SevenNet-l3i5 (machine-learned potential) predicts that monoclinic Sc5In2N7 in No. 12 has a lowest optical phonon at the zone centre (negative if imaginary) of 116.0 cm⁻¹.
SevenNet-l3i5 (machine-learned potential) gives trigonal HfNbCr2Al2C2 in No. 156 (remark: without LO-TO splitting) a highest zone-center phonon frequency of 654 cm-1.
DFT (LDA) gives cubic CuCdSb in No. 216 a calculated band gap of 0.0 eV.
DFT (PBE) gives rhombohedral aluminium sulfide (Al2S3) in No. 167 ((0001) biaxial strain, ε = +1.5%) a lowest optical phonon at the zone centre (negative if imaginary) of 162.2 cm⁻¹ and a mean electronic relative permittivity of 7.263.
SevenNet-0 (machine-learned potential) predicts that Ga2AsBi in P-4m2 (-2.25% biaxial strain in the (110) plane, other dimensions held) (remark: without LO-TO splitting) has a highest zone-center phonon frequency of 202 cm-1.
DFT (PBEsol) predicts that WMo2Pt6 in C2/m (-2.4% uniaxial strain along [001]) has a calculated band gap of 0.0 eV.
PET-OMat-S (machine-learned potential) predicts that orthorhombic ordered Hf0.5Zr0.5NiAl in No. 38 ((001) biaxial strain, ε = -1%) has a volume of 16 Å³/atom.
DFT (r2SCAN) gives orthorhombic NbWMoSi6 in No. 42 ((001) biaxial strain, ε = -1.2%) a lattice constant a of 4.514 Å, a lattice constant b of 7.831 Å, a lattice constant c of 13.75 Å, a density of 7.395 g/cm³, a mean distance to the nearest neighbour of 2.603 Å and a shortest distance from Nb to its first shell of neighbours of 2.605 Å.
DFT (PBE) gives PbGe2 in P-3m1 a density of states within about 0.2 eV of the Fermi level of 0.169 states/eV per atom.
PBE+SOC predicts that delta-hafnium mononitride has a density of states within about 0.2 eV of the Fermi level of 0.299 states/eV per atom and a mean Fermi velocity of 10.76 10⁵ m/s.
DFT (PBEsol) gives tetragonal ordered CrSe0.5Te0.5 in No. 99 (+2.4% [100] uniaxial strain, lateral dimensions fixed) a density of states within about 0.2 eV of the Fermi level of 0.751 states/eV per atom, a mean Fermi velocity of 2.306 10⁵ m/s, a spin polarisation near the Fermi level of 63.63 % and a largest spin moment on one atom of 0.401 μB.
PW91 predicts that trigonal HgPbSb2Te5 in No. 156 (remark: doubtful: it includes the strain energy of another functional's geometry) has a formation energy of -0.2 eV/atom.
DFT (PBEsol) gives rhombohedral LaAlO3 in R-3c (+3% biaxial strain in the (11-20) plane) a lowest optical phonon at the zone centre (negative if imaginary) of -67.42 cm⁻¹, a mean electronic relative permittivity of 4.753 and a long-wavelength refractive index (mean over directions) of 2.180. When unstrained LaAlO3 (R-3c) is measured, the refractive index is 2 (at 1240 nm, spectroscopic ellipsometry). When unstrained LaAlO3 (perovskite, R-3c) is measured, the electronic permittivity is 4.51 (single crystal, FTIR reflectivity with factorized TO-LO fit).
hybrid DFT (HSE06) gives monoclinic ordered Zr0.5Hf0.5O2 in No. 14 (cell parameters taken from ZrTiO4) a calculated band gap of 5.7 eV.
SevenNet-l3i5 (machine-learned potential) gives orthorhombic Ba3Ti2SnO9 in No. 38 (uniaxial strain ∥ [001]: +2.4%) an energy relative to the unstrained cell of 4.004 meV/atom and a uniaxial stress, positive in tension of 3.689 GPa.
CHGNet 0.3.0 (machine-learned potential) gives In3GaN4 in P3m1 a volume of 15 Å³/atom.
DFT (PBE) predicts that PdCo3GeSi3 in Pm has a density of states within about 0.2 eV of the Fermi level of 0.345 states/eV per atom.
DFT (PBE) gives cubic STO (biaxially strained by +2% in the (001) plane, cell otherwise fixed) (remark: without LO-TO splitting) a highest zone-center phonon frequency of 487 cm-1. Measurements on unstrained SrTiO3 (cubic perovskite, Pm-3m) find a highest zone-centre phonon of 546 cm⁻¹ (earlier experimental reports).
PET-OMat-S (machine-learned potential) gives rhombohedral Pd2Co3 in No. 166 a volume of 13 Å³/atom.
hybrid DFT (HSE06) gives hexagonal ordered Mo0.5W0.5S2 in No. 187 (biaxially strained by +1% in the (0001) plane, cell otherwise fixed) a calculated band gap of 1.2 eV. Measurements on unstrained Mo0.5W0.5S2 (alloy, P63/mmc) find a band gap of 1.4 eV (photoluminescence at ambient conditions).
DFT (PBEsol) gives cubic LiHg in No. 221 (cell parameters taken from LiMg) a density of states within about 0.2 eV of the Fermi level of 0.334 states/eV per atom, a mean Fermi velocity of 11.11 10⁵ m/s, a shear modulus (Hill average) of 12.20 GPa, a Young's modulus (Hill average) of 30.08 GPa, an elastic constant C11 of 26.58 GPa and an elastic constant C12 of 14.89 GPa.
DFT (PBE) predicts that orthorhombic Sn3Zr2TiO9 in No. 38 (remark: doubtful) has a mean electron effective mass of 2.31 m_e.
PBE+D3(BJ) predicts that rutile SnO2 in P42/mnm (+2% biaxial strain in the (001) plane, other dimensions held) has an energy relative to the unstrained cell of 9.826 meV/atom and a mean in-plane stress, positive in tension of 5.909 GPa.
WC predicts that trigonal CdZn2S2Se in No. 156 has a mean electron effective mass of 0.11 m_e.